HfNbCSn [P63mc]; MACE-MPA-0 (machine-learned potential); formation energy -0.6 eV/atom
Al$_3$As$_5$BIn [R3m]; r2SCAN meta-GGA; formation energy -0.3 eV/atom
lanthanum zinc silicide LaZnSi [P6$_3$/mmc]; optB86b-vdW; volume 22 Å³/atom
Cu$_3$S$_2$TaTe$_2$ [Cmm2], +3% strain along [010], no Poisson relaxation; r2SCAN meta-GGA (remark: without LO-TO splitting); highest zone-center phonon 409 cm-1
YHfIr$_2$Al intermetallic [I$\bar{4}$m2]; r2SCAN meta-GGA; density of states within about 0.2 eV of the Fermi level 0.649 states/eV per atom
magnesium lead sulfide MgPb$_4$S$_5$ [Immm]; DFT (PBEsol); formation energy -0.7 eV/atom
scandium telluride ScTe [P6$_3$/mmc], under 3 GPa pressure; r2SCAN meta-GGA; lattice constant a 4.070 Å; lattice constant c 13.61 Å; density 5.873 g/cm³; mean distance to the nearest neighbour 2.879 Å; shortest distance from Sc to its first shell of neighbours 2.858 Å; longest distance from Sc to its first shell of neighbours 2.945 Å [lab value: ScTe (P63/mmc) at ambient pressure: a = 4.097, c = 13.602 Å (293 K, diffraction); ScTe (hexagonal, P63/mmc) at ambient pressure: density = 5.65 g/cm³ (298 K)]
MoPt$_4$ intermetallic [I4/m]; DFT (PBEsol); resistivity times mean free path, ρλ (in the basal plane) 11.84 10⁻¹⁶ Ω m²; resistivity times mean free path, ρλ (along c) 12.04 10⁻¹⁶ Ω m²; Poisson's ratio (Hill average) 0.313; longitudinal speed of sound in a polycrystal 4.905 km/s; transverse speed of sound in a polycrystal 2.561 km/s; elastic Debye temperature 346.3 K
calcium lead telluride Ca$_4$PbTe$_5$ [I4/mmm], under 0.5 GPa pressure; r2SCAN meta-GGA; volume 33 Å³/atom
Al$_3$In$_4$P$_6$Sb [Cm], applied [001]–[010] shear of +1.5%; DFT (PBEsol) (remark: without LO-TO splitting); highest zone-center phonon 426 cm-1
GeO$_8$SrV$_2$ [P$\bar{3}$]; PET-OMat-S (machine-learned potential); lowest optical phonon at the zone centre (negative if imaginary) -32.26 cm⁻¹
S$_5$TeV$_2$W [Cm]; HSE06+D3(BJ); density of states within about 0.2 eV of the Fermi level 0.132 states/eV per atom; spin polarisation near the Fermi level -55.78 %; largest spin moment on one atom 1.091 μB
β-Si3N4 [P63/m]; r2SCAN+SOC; volume 10 Å³/atom [lab value: volume = 10.40 Å³/atom (295 K, diffraction)]
KC2S2 [I4/mmm]; PET-MAD-S 1.6 (machine-learned potential); formation energy -0.3 eV/atom
Fr2CaCl4 [I4/mmm]; r2SCAN meta-GGA; volume 37 Å³/atom
scheelite O$_4$SrW, +0.75% [110] uniaxial strain; r2SCAN meta-GGA; lattice constant c 11.91 Å; density 6.311 g/cm³; mean distance to the nearest neighbour 1.918 Å; shortest distance from W to its first shell of neighbours 1.785 Å; longest distance from W to its first shell of neighbours 1.787 Å; mean transverse strain -0.220 % [lab value: unstrained O4SrW (scheelite type, I41/a): a = 5.4, c = 11.91 Å; unstrained O4SrW (tetragonal, I41/a): density = 6.372 g/cm³ (X-ray)]
ordered In$_{0.2}$Ga$_{0.8}$P [I$\bar{4}$m2]; r2SCAN+SOC; calculated band gap 1.7 eV
Cu$_2$In intermetallic [Fd$\bar{3}$m]; SOGGA11; formation energy 0.0 eV/atom [lab value: Cu2In (η, P63/mmc): formation enthalpy = -24 kJ/mol, or -0.0829 eV/atom]
V$_2$AlZn$_5$ intermetallic [C222]; MACE-MPA-0 (machine-learned potential) (remark: doubtful: the cell and its end members may not have kept one structure); energy of mixing from VAl3 and VZn3 in the I4/mmm structure -19.13 meV/atom
Ru$_2$Pt$_3$Ag intermetallic [P4/mmm], in the unit cell of Ru$_2$Ni$_3$Ag; r2SCAN meta-GGA (remark: without LO-TO splitting); highest zone-center phonon 306 cm-1
calcite (CCaO$_3$), biaxially strained by +2.25% in the (10$\bar{1}$0) plane, cell otherwise fixed; HSE06 hybrid DFT; calculated band gap 7.0 eV
BaCdAl intermetallic [I4/mmm]; WC; density of states within about 0.2 eV of the Fermi level 0.647 states/eV per atom
rock salt MgO, applied [001]–[110] shear of +1.5%; DFT (PBEsol) (remark: without LO-TO splitting); highest zone-center phonon 388 cm-1 [lab value: unstrained MgO (rocksalt, Fm-3m): highest zone-centre phonon = 401 cm⁻¹ (powder, IR absorption)]
cesium tin selenide Cs$_2$SnSe$_3$ [Cmcm]; r2SCAN meta-GGA (remark: without LO-TO splitting); highest zone-center phonon 247 cm-1
NiCuTe [F-43m], at 20 GPa; HSE06 hybrid DFT; lowest optical phonon at the zone centre (negative if imaginary) 164.2 cm⁻¹
BaInZnGa$_2$ intermetallic [F222]; r2SCAN meta-GGA; lattice constant a 6.457 Å; lattice constant b 6.465 Å; lattice constant c 11.37 Å; density 6.398 g/cm³; mean distance to the nearest neighbour 2.841 Å; mean distance from In to its 4 nearest neighbours 2.753 Å
3R β-CuCNS [R3m]; r2SCAN meta-GGA; volume 17 Å³/atom [lab value: CuCNS (Pbca): volume = 16.53 Å³/atom (diffraction)]
LiScCuAl intermetallic [F$\bar{4}$3m], in the unit cell of LiScAuAl; HSE06 hybrid DFT; lowest optical phonon at the zone centre (negative if imaginary) 167.6 cm⁻¹
Al$_2$As$_3$In$_2$P [P3m1]; HSE06 hybrid DFT (remark: without LO-TO splitting); highest zone-center phonon 430 cm-1
TaPdZn$_2$ intermetallic [P4/mmm]; PET-OMat-S (machine-learned potential); lowest optical phonon at the zone centre (negative if imaginary) 98.84 cm⁻¹
BeZn3Se4 [P-43m]; HSE06+BSE; refractive index at 589 nm with excitons 2.779
B2 CoGa; AM05; volume 12 Å³/atom [lab value: volume = 11.98 Å³/atom (diffraction)]